{"compound": "WHfTe₄ (tungsten hafnium telluride)", "system": "2D sheet, +0.5% biaxial strain in its plane", "method": "HSEsol", "E_vac − EF [eV]": 5.45}
{"compound": "tetragonal TlGaAs₂ (thallium gallium arsenide)", "space_group": "P4/mmm", "method": "SCAN", "remark": "doubtful: it relaxed to a cell whose proportions differ from the given one's by over 8%", "average volume per atom [Å³/atom]": 22.1}
{"compound": "tetragonal Cd₂SSe", "space_group": "P4̄m2", "system": "+1.5% biaxial strain in the (001) plane", "method": "vdW-DF-cx", "strain energy [meV atom⁻¹]": 1.510, "average in-plane stress (σxx + σyy)/2 (tensile > 0) [GPa]": 0.585}
{"compound": "6H-silicon carbide", "space_group": "P6₃mc", "system": "+1.2% biaxial strain in the (11-20) plane", "method": "PBEsol", "strain along the (112̄0) plane normal [%]": -0.387}
{"compound": "tetragonal VNbO₄ (vanadium niobium oxide)", "space_group": "I4̄m2", "system": "+1% biaxial strain in the (100) plane", "method": "PBE", "near-Fermi-level density of states (DOS, window half-width ≈ 0.2 eV) [states/eV per atom]": 0.527, "spin polarization near the Fermi level [%]": 89.07, "largest single-site spin moment (m_max) [Bohr magnetons]": 1.382}
{"compound": "tetragonal PdFeCo₃Ni₃ intermetallic", "space_group": "P4mm", "method": "MACE-MPA-0 (machine-learned potential)", "bulk modulus K [GPa]": 188}
{"compound": "wurtzite InAs", "space_group": "P63mc", "method": "GFN1-xTB (tight binding)", "frequency of the lowest Γ-point optical mode (negative values denote imaginary frequencies) [cm-1]": 15.00}
{"compound": "tetragonal Ta₃NbC₄ (tantalum niobium carbide)", "space_group": "I4/mmm", "method": "PET-MAD-S 1.6 (machine-learned potential)", "GH [GPa]": 138.8, "VRH Young's modulus [GPa]": 351.8, "C11 [GPa]": 600.0, "C12 [GPa]": 78.48, "C13 [GPa]": 76.86, "C33 [GPa]": 603.3}
{"compound": "Ag2S", "space_group": "Fm-3m", "system": "at 4 GPa", "method": "PBEsol", "average volume per atom [Å³/atom]": 18.1, "experiment": "Ag2S (P21/c) at ambient pressure: volume = 18.90 Å³/atom (diffraction)"}
{"compound": "trigonal Ni₇Ge₂Si₂", "space_group": "P3m1", "system": "at 6 GPa", "method": "PBEsol", "average volume per atom [Å³/atom]": 11.3}
{"compound": "rhombohedral VHfCN", "space_group": "R3m", "method": "PBE", "average volume per atom [Å³/atom]": 10.5}
{"compound": "low-temperature 4H-strontium manganite", "system": "+1.5% biaxial strain in the (001) plane", "method": "PBEsol", "remark": "not the ground state", "lattice parameter a [Å]": 5.518, "unit-cell edge length b [Å]": 9.516, "lattice parameter c [Å]": 9.004, "crystallographic density Dx [g/cm3]": 5.354, "mean nearest-neighbor separation [Å]": 1.999, "d_min(O–first shell) [Å]": 1.854, "experiment": "SrMnO3 (4-layer polytype, C2221): a = 5.444, b = 9.421, c = 9.063 Å (powder, 100 K, combined neutron and synchrotron X-ray Rietveld refinement, on the paper's own axes)"}
{"compound": "cubic LiMn₂Se₄ (lithium manganese selenide)", "space_group": "Fd3̄m", "method": "SevenNet-0 (machine-learned potential)", "frequency of the lowest Γ-point optical mode (negative values denote imaginary frequencies) [cm-1]": 52.04}
{"compound": "rhombohedral SrPbNF", "space_group": "R3m", "method": "SevenNet-0 (machine-learned potential)", "remark": "doubtful: it relaxed to a cell whose proportions differ from the given one's by over 8%; without LO-TO splitting", "highest optical phonon frequency at Γ [cm-1]": 461}
{"compound": "tetragonal BaSrTa₂O₆ (barium strontium tantalum oxide)", "space_group": "P4/mmm", "system": "-0.8% uniaxial strain along [100]", "method": "PBEsol", "average volume per atom [Å³/atom]": 13.3}
{"compound": "monoclinic AgInCuSn intermetallic", "space_group": "Pm", "method": "PBEsol", "average volume per atom [Å³/atom]": 19.5}
{"compound": "hexagonal WMo₆C₇ (tungsten molybdenum carbide)", "space_group": "P6̄m2", "system": "at 4 GPa", "method": "PBE", "near-Fermi-level density of states (DOS, window half-width ≈ 0.4 eV) [states/eV per atom]": 0.218}
{"compound": "rock-salt zirconium mononitride", "space_group": "Fm3̄m", "method": "PBEsol", "remark": "without LO-TO splitting", "highest optical phonon frequency at Γ [cm-1]": 501}
{"compound": "monoclinic HfSi₃O₈", "space_group": "P2/m", "method": "PBEsol", "crystallographic density Dx [g/cm3]": 6.048, "mean nearest-neighbor separation [Å]": 1.816, "lattice parameter a [Å]": 4.332, "unit-cell edge length b [Å]": 2.812, "lattice parameter c [Å]": 8.807, "∠(a, c) of the conventional cell [deg]": 90.17}
{"compound": "monoclinic Ge₄SSe₃", "space_group": "Pm", "system": "at 4 GPa", "method": "rev-vdW-DF2", "CBM effective mass [m0]": 0.17}
{"compound": "ZrSi5C3Ge3", "space_group": "P3m1", "method": "PBEsol", "near-Fermi-level density of states (DOS, window half-width ≈ 0.4 eV) [states/eV per atom]": 0.305}
{"compound": "monoclinic MgZn₃O₄ (magnesium zinc oxide)", "space_group": "Cm", "system": "-2.4% biaxial strain in the (100) plane", "method": "PBE", "remark": "doubtful: it includes the strain energy of another functional's geometry", "strain energy [meV atom⁻¹]": 21.16}
{"compound": "W3MoO12", "space_group": "P4/mmm", "system": "+2% biaxial strain in the (110) plane, other dimensions held", "method": "PET-OMat-S (machine-learned potential)", "strain energy [meV atom⁻¹]": 17.49, "average in-plane stress (σxx + σyy)/2 (tensile > 0) [GPa]": 9.250}
{"compound": "Fe2Co2PtNi", "space_group": "Amm2", "system": "-1.2% biaxial strain in the (010) plane", "method": "PBEsol", "net spin moment [μ_B/atom]": 1.57}
{"compound": "triclinic InYGeSiO₇", "space_group": "P1", "system": "+1% biaxial strain in the (001) plane", "method": "PBE", "lattice parameter a [Å]": 4.913, "unit-cell edge length b [Å]": 5.676, "lattice parameter c [Å]": 5.648, "crystallographic density Dx [g/cm3]": 4.655, "mean nearest-neighbor separation [Å]": 1.792, "d_min(Ge–first shell) [Å]": 1.758}
{"compound": "perovskite-type rubidium niobate", "space_group": "Amm2", "method": "MACE-MPA-0 (machine-learned potential)", "average volume per atom [Å³/atom]": 14.6, "experiment": "volume = 13.63 Å³/atom (300 K, diffraction)"}
{"compound": "trigonal RuNi intermetallic", "space_group": "P3m1", "method": "r2SCAN+rVV10", "theoretical band gap Eg [eV]": 0.00}
{"compound": "orthorhombic WGeSi", "space_group": "Cmcm", "method": "PBE", "remark": "doubtful", "near-Fermi-level density of states (DOS, window half-width ≈ 0.2 eV) [states/eV per atom]": 0.173}
{"compound": "tetragonal CaPbZr₂O₆ (calcium lead zirconium oxide)", "space_group": "P4/mmm", "method": "PBE", "average volume per atom [Å³/atom]": 14.4}
{"compound": "orthorhombic Sn₅Ge₁₁ (tin germanide)", "space_group": "Pmm2", "system": "+1.5% biaxial strain in the (010) plane, other dimensions held", "method": "PBEsol", "mean nearest-neighbor separation [Å]": 2.539, "d_min(Sn–first shell) [Å]": 2.653, "longest Sn–neighbour distance in the first coordination sphere [Å]": 2.684}
{"compound": "NiSi", "space_group": "Pmmn", "system": "+3.6% uniaxial strain along [010], other dimensions held", "method": "PBE", "mean nearest-neighbor separation [Å]": 2.358, "d_min(Si–first shell) [Å]": 2.358, "longest Si–neighbour distance in the first coordination sphere [Å]": 2.721}
{"compound": "ZrSn₃S₈ (zirconium tin sulfide)", "system": "2D sheet, +0.75% uniaxial strain in its plane, at right angles to a shortest lattice vector", "method": "r2SCAN", "theoretical band gap Eg [eV]": 1.03}